We ran PBE on Mg_In in AgZn₂InSe₄ (P1) (1 out of 4) and found that its unit-cell edge length a is 4.118 Å, its b-axis lattice constant is 7.270 Å, its c is 7.312 Å, its mean distance between the dopant and its 4 nearest neighbours is 2.574 Å and its ΔV_atom/V_atom is -1.149 %.

When the (100) ordered Ge₀.₅Si₀.₅O₂ surface (P4̄2₁m) (6.5 Å thick film) is calculated with HSEsol, the conduction band minimum below the vacuum level is 5.01 eV.

When an ultrathin sheet of WSeS (C2/m) (3 ML) is calculated with PBE+D3(BJ), the conduction band minimum below the vacuum level is 3.86 eV.

When Ag_Zn in ordered Mg₀.₅Zn₀.₅SiO₃ (R3) (1 out of 4) is calculated with PBEsol, the net μ_spin per cell is 0.999 μ_B and the max. atomic spin moment m_s is 0.425 μ_B.

When Sb_S (3-fold site) in a sheet of Bi₂S₃ (1 out of 18) is calculated with r2SCAN, the substitution energy is 1.75 eV.

We ran PBE on the (100) surface of LaLuO3 (P21/m) (11.9 Å film) and found that its calculated band-gap energy is 3.29 eV. Measurements on LaLuO3 (Pnma) find an optical gap of 5.6 eV (at an unstated temperature, on a single crystal).

We ran PBE+D3(BJ) on P_Se (next to 1 Pd and 2 Pt) in PtPdSe₄ (P2/m) (1 out of 16) and found that its density of states N(E) averaged over approximately E_F ± 0.4 eV is 0.329 states/eV per atom.

When N_O (site 2 of 3) in TiGe₃O₈ (C2/m) (12.5% N-doped) is calculated with r2SCAN, the net μ_spin per cell is 1 μ_B and the max. atomic spin moment m_s is 0.636 μ_B.

When Cᵢ× in NiPS₃ (C2/m) (simulation box of 30 atoms) is calculated with LDA (remark: doubtful: the moment doesn't fit the electron count, so bands are partly filled on this k-mesh), the net μ_spin per cell is 0.611 μ_B and the max. atomic spin moment m_s is 0.857 μ_B.

We ran PET-OMAD-S (machine-learned potential) on a sheet of Sn8Te3SSe4 (remark: doubtful: the cell and its end members may not have kept one structure) and found that its mixing energy relative to isostructural Sn₂SSe and Sn₂TeSe sheets is -0.008 meV atom⁻¹.

When the (010) ScGaAlN₃ surface (Imm2) (6.5 Å thick film) is calculated with PBEsol, the ionization energy is 4.54 eV.

When the (010) surface of Ti3CrCN3 (Cm) (4.5 Å film) is calculated with PBEsol, the density of states N(E) averaged over approximately E_F ± 0.2 eV is 0.538 states/eV per atom, the spin polarisation in the vicinity of the Fermi level is -1.02 % and the max. atomic spin moment m_s is 1.238 μ_B.